Computed values

r2SCAN+rVV10 gives ZrPtSe4 (P2/m, No. 10) (+1.12% shear deformation between [001] and [010]) an E(ε) − E(0) of 0.281 meV per atom and a shear stress of 0.347 GPa.
PW91 gives Zr3CN (R-3, No. 148) ((0001) biaxial strain, ε = -1%) a D(E) averaged from about 0.2 eV below to about 0.2 eV above E_F of 0.717 states/eV per atom.
SevenNet-l3i5 (machine-learned potential) predicts that delafossite CuInO2 (R-3m) (+1.6% biaxial strain in the (11-20) plane) has a wavenumber of the lowest-lying optical phonon at the Brillouin zone centre (negative if imaginary) of 117.6 cm⁻¹.
PBE gives Sn3Ge3N8 (R3, No. 146) (remark: doubtful: it includes the strain energy of another functional's geometry) a ΔE_f of 0.28 eV atom⁻¹.
PBEsol predicts that Ag3In (P-3m1, No. 164) ((0001) biaxial strain, ε = +1.2%) has an atomic volume of 18.4 Å^3/atom. When unstrained Ag3In (Pm-3m) is measured, the volume is 17.79 Å³/atom (diffraction).
revPBE predicts that Cu3Au-type MnPt3 has a bulk elastic modulus of 195 GPa.
SevenNet-l3i5 (machine-learned potential) gives cubic GaSb ((001) biaxial strain, ε = +2%) a wavenumber of the lowest-lying optical phonon at the Brillouin zone centre (negative if imaginary) of 170.3 cm⁻¹.
SevenNet-l3i5 (machine-learned potential) gives InScO3 (R32) a bulk elastic modulus of 163 GPa.
PBE predicts that RuNbN2 (P4/mmm, No. 123) (at 3 GPa) has a D(E) averaged from about 0.2 eV below to about 0.2 eV above E_F of 0.524 states/eV per atom and a ⟨v_F⟩ of 4.042 10⁵ m/s.
PET-OMat-S (machine-learned potential) gives NiSn3P4 (I-42m, No. 121) (at 4 GPa) an atomic volume of 22.3 Å^3/atom.
SevenNet-0 (machine-learned potential) predicts that rutile TiO2 (P42/mnm, No. 136) has a bulk elastic modulus of 205 GPa. As measured, it has a bulk modulus of 211 GPa (rutile).
PBEsol predicts that TiSiC2 (P3m1) (-0.8% uniaxial strain along [11-20]) (remark: doubtful) has a directional harmonic mean hole mass ⟨1/m_h*⟩⁻¹ of 1.669 m_e.
PBE predicts that Ti2N2O (Cmc21, No. 36) (under uniaxial strain of -3% in the [001] direction) has a conduction-band effective mass of 0.98 m_e.
PBE gives La2YLuO6 (P3m1) a cell parameter a of 3.794 Å, a unit cell dimension c of 11.94 Å, a crystallographic density D_x of 7.115 g/cm^3, an average nearest-neighbour interatomic distance of 2.337 Å and a longest Lu–X distance (X = first-shell neighbor) of 2.242 Å.
PET-OMAD-S (machine-learned potential) gives RuCoIr2Si8 (P2/m) (-3% uniaxial strain along [010]) an atomic volume of 14.4 Å^3/atom.
MACE-MPA-0 (machine-learned potential) gives CeYLu2O6 (R32, No. 155) a ΔE_f of -3.60 eV atom⁻¹.
SCAN gives CsCl-type HgMn a D(E) averaged from about 0.4 eV below to about 0.4 eV above E_F of 0.425 states/eV per atom and a maximum site-projected spin moment of 3.979 μ_B. In the lab, HgMn (Pm-3m) shows an ordered moment of 3.7 μB (powder, for Mn, neutron diffraction).
PBE predicts that delta-TaNi3 (under uniaxial strain of -3.6% in the [010] direction) has a D(E) averaged from about 0.2 eV below to about 0.2 eV above E_F of 0.592 states/eV per atom, an E(ε) − E(0) of 17.19 meV per atom and a uniaxial stress (+ tensile, − compressive) of -12.89 GPa.
PET-OMAD-S (machine-learned potential) gives TaNbW2Mo2 (Amm2) (-2% uniaxial strain along [010]) an E(ε) − E(0) of 4.510 meV per atom and a uniaxial stress (+ tensile, − compressive) of -4.429 GPa.
CHGNet 0.3.0 (machine-learned potential) predicts that Ru2Cu3 (R-3m, No. 166) (-1.5% biaxial (0001) strain at constant perpendicular cell length) has an E(ε) − E(0) of 8.043 meV per atom and a mean in-plane stress σ_∥ (positive = tensile) of -7.335 GPa.
vdW-DF-C09 predicts that YAl7N8 (P4/mmm, No. 123) (at 3 GPa) has a calculated band-gap energy of 0.18 eV.
HSE06@PBE predicts that Li2SnWO6 (R3) has a calculated band-gap energy of 4.54 eV.
PBEsol predicts that PtIr2Al6 (Pmmm, No. 47) ((001) biaxial strain, ε = -0.5%) has a cell parameter a of 2.791 Å, a lattice parameter b of 4.244 Å, a unit cell dimension c of 12.86 Å, a crystallographic density D_x of 8.085 g/cm^3, an average nearest-neighbour interatomic distance of 2.540 Å and a shortest center-to-vertex distance in the Pt coordination polyhedron of 2.540 Å.
PBE+U gives EuFe4Ge2 (P42/mnm, No. 136) a net magnetization of 0.27 μ_B/atom.